Computed values

Compound  Space group  Case  Method  Remark  Result  measured
HgCdTe2  R3m  temperature: 300  Boltzmann equation in the hybrid HSE06  -  mean lattice thermal conductivity at 300 K by the Boltzmann equation in HSE06 1.88 W/(m K); lattice thermal conductivity in its worst direction at 300 K by the Boltzmann equation in HSE06 1.71 W/(m K); ratio of the best direction's lattice thermal conductivity to the worst's at 300 K by the Boltzmann equation in HSE06 1.14; mean width of the phonons, as a share of their frequency, at 300 K by the Boltzmann equation in HSE06 4.50 %; share of the lattice thermal conductivity that is tunnelling between modes at 300 K by the Boltzmann equation in HSE06 4.00 %  -
MgCdTeSe  R3m  temperature: 300  Boltzmann equation in the hybrid HSE06  -  mean lattice thermal conductivity at 300 K by the Boltzmann equation in HSE06 7.90 W/(m K); lattice thermal conductivity in its worst direction at 300 K by the Boltzmann equation in HSE06 6.83 W/(m K); ratio of the best direction's lattice thermal conductivity to the worst's at 300 K by the Boltzmann equation in HSE06 1.24; mean width of the phonons, as a share of their frequency, at 300 K by the Boltzmann equation in HSE06 1.25 %; share of the lattice thermal conductivity that is tunnelling between modes at 300 K by the Boltzmann equation in HSE06 0.63 %  -
Mg2CdZnS4  I-42m  temperature: 300  Boltzmann equation in the hybrid HSE06  -  mean lattice thermal conductivity at 300 K by the Boltzmann equation in HSE06 10.57 W/(m K); lattice thermal conductivity in its worst direction at 300 K by the Boltzmann equation in HSE06 8.62 W/(m K); ratio of the best direction's lattice thermal conductivity to the worst's at 300 K by the Boltzmann equation in HSE06 1.34; mean width of the phonons, as a share of their frequency, at 300 K by the Boltzmann equation in HSE06 1.10 %; share of the lattice thermal conductivity that is tunnelling between modes at 300 K by the Boltzmann equation in HSE06 1.00 %  -
InGeTe3  R-3  temperature: 300  Boltzmann equation in the hybrid HSE06+D3  relaxed again to a c axis 8% shorter than its try's  mean lattice thermal conductivity at 300 K by the Boltzmann equation in HSE06 1.55 W/(m K); lattice thermal conductivity in HSE06 at 300 K in the worst direction 0.81 W/(m K); ratio of the best direction's lattice thermal conductivity to the worst's at 300 K by the Boltzmann equation in HSE06 2.39; mean width of the phonons, as a share of their frequency, at 300 K by the Boltzmann equation in HSE06 2.97 %; share of the lattice thermal conductivity that is tunnelling between modes at 300 K by the Boltzmann equation in HSE06 7.40 %  thermal conductivity 0.75 W/(m K) (polycrystal, 95% dense, 295 K, laser flash)